When hexagonal MoVNb2Ta2N6 [#174] (+3% uniaxial strain along [0001], other dimensions held) is calculated with r²SCAN, the density of states within about 0.4 eV of the Fermi energy is 0.356 states/eV per atom, the energy difference ΔE with respect to the unstrained lattice is 17.64 meV atom⁻¹ and the stress along the uniaxial loading direction (positive for tension) is 16.68 GPa.
We ran optB88-vdW on monoclinic Ta2HfCaO8 [#3] (remark: doubtful) and found that its CBM effective mass is 1.62 m₀.
When SiGe [P-6m2] is calculated with PBE, the lattice constant a is 3.948 Å, the unit-cell edge length c is 13.04 Å, the ρ is 3.802 g/cm³, the mean nearest-neighbour distance is 2.418 Å, the smallest first-neighbour distance of silicon is 2.391 Å and the first-shell Si bond distance (max.) is 2.436 Å.
When NaBiO3 [R3c] (started as R3c) is calculated with r²SCAN (remark: doubtful), the hole effective mass (harmonic mean over directions) is 6.275 m₀.
When monoclinic InAuCl4 [#12] (at 0.5 GPa) is calculated with HSE06, the theoretical electronic band gap is 2.23 eV.
When cubic Fe6Y3Si2 [#229] is calculated with PBE, the net magnetic moment μ is 0.90 Bohr magnetons per atom.
We ran PBEsol on trigonal NiPtFe [#156] (-1.5% biaxial strain in the (0001) plane, other dimensions held) and found that its net magnetic moment μ is 1.24 Bohr magnetons per atom.
We ran rev-vdW-DF2 on cubic Cu8O2SeS [#216] (-3% biaxial strain in the (001) plane, other dimensions held) and found that its CBM effective mass is 0.14 m₀.
When cubic CuCr3N [#221] is calculated with LDA, the theoretical electronic band gap is 0.00 eV.
We ran r²SCAN on orthorhombic ordered CdSe0.5S0.5 [#31] (+1% biaxial strain in the (001) plane) and found that its cell volume per atom is 27.3 Å³/atom.
When tetragonal SnTiPb2O6 [#87] is calculated with r²SCAN+rVV10 (remark: doubtful), the hole effective mass (harmonic mean over directions) is 0.938 m₀.
When monoclinic ordered InTe0.5Se0.5 [#8] (Cm order with 56% unlike pairs) is calculated with MACE-MPA-0+D3(BJ) (machine-learned potential), the energy measured from that of the Cm ordering with an unlike-pair fraction of 48% is -2.457 meV atom⁻¹.
When tetragonal MnNaP [#129] is calculated with PBEsol, the net magnetic moment μ is 0.42 Bohr magnetons per atom.
When Ga4PAs3 [R3m] (-0.5% biaxial strain in the (0001) plane) is calculated with PBE, the energy difference ΔE with respect to the unstrained lattice is 0.641 meV atom⁻¹ and the average in-plane stress (tensile positive) is -0.779 GPa.
We ran HSE06@PBE on rock-salt sodium bromide (-3.6% biaxial strain in the (001) plane, other dimensions held) and found that its theoretical electronic band gap is 5.55 eV. As measured, unstrained NaBr (NaCl structure, Fm-3m) has a band gap of 7.5 eV (approximate value).
We ran revTPSS on monoclinic ordered Ge1.25Si0.75C [#6] (remark: doubtful: it includes the strain energy of another functional's geometry) and found that its formation enthalpy is 0.41 eV atom⁻¹.
We ran PBEsol on trigonal AlInNSb [#156] (+1.5% shear strain between [11-20] and [1-100]) (remark: doubtful) and found that its average band velocity magnitude at E_F is 4.032 10⁵ m/s and its energy difference ΔE with respect to the unstrained lattice is 0.050 meV atom⁻¹.
We ran rev-vdW-DF2 on cubic SnCoRu2 [#225] and found that its theoretical electronic band gap is 0.00 eV.
We ran r²SCAN+D4 on calcite calcium carbonate [#167] (-0.8% biaxial strain in the (0001) plane) and found that its CBM effective mass is 1.87 m₀.
When rhombohedral MgPbS2 [#166] is calculated with PBEsol+D3(BJ), the cell volume per atom is 20.7 Å³/atom.
We ran PBE+D3 on a sheet of Bi3SbTe6 and found that its ionization energy is 5.18 eV.
We ran PBEsol on rhombohedral Ga2InSc2N5 [#160] and found that its CBM effective mass is 0.44 m₀.
We ran PBE on tetragonal barium calcium tungsten oxide [#87] (+2.4% biaxial strain in the (110) plane, other dimensions held) (remark: doubtful) and found that its CBM effective mass is 0.89 m₀.
We ran SevenNet-0 (machine-learned potential) on rutile zinc difluoride [#136] and found that its cell volume per atom is 12.2 Å³/atom. Measurements on it find a volume of 11.56 Å³/atom (diffraction).
We ran Buckingham (force field) on rutile titania (+2.4% biaxial strain in the (001) plane, other dimensions held) and found that its energy difference ΔE with respect to the unstrained lattice is 18.53 meV atom⁻¹ and its average in-plane stress (tensile positive) is 11.45 GPa.
We ran PW91 on tetragonal TiNaO3 [#99] (remark: without LO-TO splitting) and found that its highest phonon wavenumber at q = 0 (without LO–TO splitting) is 768 cm^-1.
When rhombohedral SnSi4C3Ge2 [#160] (at 1.5 GPa) is calculated with PET-OMat-S (machine-learned potential), the cell volume per atom is 15.4 Å³/atom.
When orthorhombic ZnCd2NiMg2 [#22] (+2% uniaxial strain along [100]) is calculated with PET-OMat-S (machine-learned potential), the cell volume per atom is 18.5 Å³/atom.
We ran PBEsol on orthorhombic Hg4PTe2Br [#25] (on the lattice of Cd4PTe2Br) (remark: doubtful) and found that its density of states within about 0.2 eV of the Fermi energy is 0.012 states/eV per atom.
When orthorhombic ordered Sn0.5Si0.5O2 [#65] is calculated with LDA, the cell volume per atom is 9.7 Å³/atom.
When NaCuSn [P63/mmc] is calculated with SevenNet-0 (machine-learned potential) (remark: doubtful: it relaxed to a cell whose proportions differ from the given one's by over 8%), the cell volume per atom is 19.7 Å³/atom.
When a sheet of SnSSe (+0.75% uniaxial strain in its plane, at right angles to a shortest lattice vector) is calculated with HSE06@PBE, the theoretical electronic band gap is 1.61 eV.